| Compound | Space group | System | experimental value | Theory | Volume per atom [Å³/atom] |
|---|---|---|---|---|---|
| AuIn2 | Fm-3m | +0.75% uniaxial strain along [110] | unstrained AuIn2 (Fm-3m): volume 22.91 Å³/atom (diffraction) | DFT (r2SCAN) | 24 |
| ZnHg2TeSSe | P2_1 | - | - | DFT (r2SCAN) | 28 |